DFT results

Ga2SiO5 [Cmcm], gallium-site nickel, 12.5% Ni doping by GW (G0W0 from r²SCAN) → calculated width of the largest electronic gap close to EF 3.304 eV, calculated electronic gap between occupied and empty levels 3.304 eV
MgZnO2 [Cmmm], Cl substituting for O (site 3 of 4), 1 in 12 by AM05 → calculated width of the largest electronic gap close to EF 1.574 eV, calculated electronic gap between occupied and empty levels 0.000 eV [experiment: MgZnO2 (alloy, P63mc): band gap = 4.5 eV (film)]
Pb2NaO6I [P21/c], oxygen-site selenium (site 1 of 3), 1-in-24 replacement by TASK → calculated width of the largest electronic gap close to EF 2.937 eV, calculated electronic gap between occupied and empty levels 2.937 eV
KLiBr2 [Cmcm], neutral Br vacancy (4-fold site), 32-atom cell by HSE06 (remark: doubtful: a hybrid seldom loses a moment, so this one has probably kept a false state from its start) → calculated width of the largest electronic gap close to EF 4.340 eV, calculated electronic gap between occupied and empty levels 0.000 eV, cell spin magnetic moment 0.000 μB, maximum atom-resolved spin moment 0.000 μB
LaZrSbO6 [P312], N substituting for O, 5.56% N by r²SCAN+D3(BJ) → calculated width of the largest electronic gap close to EF 1.555 eV, calculated electronic gap between occupied and empty levels 1.555 eV
Pt2Sn3S10 [C2/m], sulfur-site chlorine (site 1 of 5), 1-in-30 replacement by rVV10 → calculated width of the largest electronic gap close to EF 0.779 eV, calculated electronic gap between occupied and empty levels 0.000 eV
zinc blende InN by HSE06 → calculated width of the largest electronic gap close to EF 0.563 eV, calculated electronic gap between occupied and empty levels 0.563 eV [experiment: band gap = 0.61 eV (zincblende, direct)]
beta-MoMgO4 [C2/m] by HSE06 → calculated width of the largest electronic gap close to EF 5.148 eV, calculated electronic gap between occupied and empty levels 5.148 eV [experiment: optical gap = 4.97 eV (the energy at which the edge's Urbach tails converge, from 100 to 500 K, by optical absorption, on a single crystal)]
Ni2La2O5 [C2/c], nickel-site gold (6-fold site), 1-in-8 replacement by HSE06 → calculated width of the largest electronic gap close to EF 1.700 eV, calculated electronic gap between occupied and empty levels 1.700 eV, cell spin magnetic moment 5 μB, maximum atom-resolved spin moment 1.710 μB
CoK2CsO2 [I4/mmm], neutral oxygen-site vacancy, supercell of 30 atoms by PBE0-1/3 (remark: doubtful) → calculated width of the largest electronic gap close to EF 1.803 eV
ordered Mg0.125Cd0.75Zn0.125Se [I-4m2], selenium-site sulfur (next to 3 Cd and 1 Mg), 1-in-16 replacement by HSE06 → calculated width of the largest electronic gap close to EF 1.794 eV, calculated electronic gap between occupied and empty levels 1.794 eV
Hf2PbBaO6 [Imm2], oxygen-site nitrogen (site 1 of 3), 1-in-18 replacement by r2SCAN → calculated width of the largest electronic gap close to EF 2.698 eV, calculated electronic gap between occupied and empty levels 0.449 eV
2H epsilon-GaSe by DD-PBE0 → calculated width of the largest electronic gap close to EF 1.739 eV, calculated electronic gap between occupied and empty levels 1.739 eV [experiment: band gap = 2.01 eV (hexagonal layered, 300 K, photoluminescence)]
ordered Zn2Sn0.5Ge0.5O4 [I-4m2] by r2SCAN → calculated width of the largest electronic gap close to EF 1.571 eV, calculated electronic gap between occupied and empty levels 1.571 eV
Cu2BaO2 [I41/amd], barium-site scandium, 1-in-6 replacement by LDA → calculated width of the largest electronic gap close to EF 1.018 eV, calculated electronic gap between occupied and empty levels 0.000 eV
Ba2HoSbO6 [Fm-3m] by SCAN+rVV10 (remark: not the ground state; doubtful) → calculated width of the largest electronic gap close to EF 2.582 eV